DFT results

crystal & space group & case & lab value & method & calculated band gap [eV] \\
\hline
Yb2MnFeO6 & P21/c & - & - & HSE06 & 0.95 \\
monoclinic Cu2NiO3 (copper nickel oxide) & P2/c & - & - & r2SCAN+U & 0.49 \\
monoclinic MgTi3O4 (magnesium titanium oxide) & C2/m & - & - & r2SCAN+U & 0.14 \\
HgCd3Te4 & Pmn21 & - & Cd0.75Hg0.25Te (alloy, F-43m): optical gap = 1.15 eV (film, electrodeposited as x = 0.72, annealed at 300 C with Hg loss, optical absorption) & G0W0 with spin-orbit coupling & 1.06 \\
monoclinic PtIrBr7 (platinum iridium bromide) & C2/c & - & - & r2SCAN+rVV10 & 0.92 \\
Ag2CdSiS4 & Pmn21 & - & band gap = 2.56 eV (powder, diffuse reflectance) & G0W0 with spin-orbit coupling & 2.39 \\
tetragonal Ge (germanium) & I-42d & - & - & r²SCAN & 0.00 \\
cubic Sc3Al5O12 (scandium aluminum oxide) & Ia-3d & - & - & GW (G0W0@r2SCAN) & 7.04 \\
cubic PdAgGa2 intermetallic & F-43m & - & - & r²SCAN & 0.00 \\
orthorhombic Na4PbO4 (sodium orthoplumbate) & Cmcm & - & - & GW (G0W0@HSE06) & 4.30 \\
orthorhombic CrGe3 (chromium germanide) & Pmma & ISPIN = 1 & - & r²SCAN & 0.00 \\
orthorhombic Cs2KOsO6 (cesium potassium osmium oxide) & Fmm2 & - & - & HSE06 & 2.64 \\
orthorhombic SrLa2CoO6 (strontium lanthanum cobalt oxide) & Cmmm & - & - & r2SCAN+U & 1.29 \\
Ba3SrZr2Re2O12 & Pn-3m & - & - & HSE06 & 1.44 \\
Rb2CoO3 & Cmce & - & - & HSE06 & 3.13 \\
trigonal MnCoNi2Si2 (manganese cobalt nickel silicide) & P-3m1 & - & - & r²SCAN & 0.00 \\
CuGaAlPN4 & I-4 & - & - & HSE06 & 2.84 \\
trigonal Sc3AlCrN5 (scandium aluminum chromium nitride) & P3m1 & - & - & r²SCAN & 0.00 \\
delafossite CuCoO2 & R-3m & - & - & HSE06 & 2.49 \\
tetragonal Na4CdOF4 & I4/mmm & - & - & r²SCAN & 0.73 \\
Na3Zr2ClO6 & Cm & start: r²SCAN & - & GW (G0W0@r2SCAN) & 5.63 \\
Na2ZnSn & P63/mmc & - & - & r2SCAN+rVV10 & 0.00 \\
Cu2MoO5 & C2/m & - & - & HSE06 & 3.07 \\
La3Sc2AlO9 & C2/c & - & - & HSE06 & 5.57 \\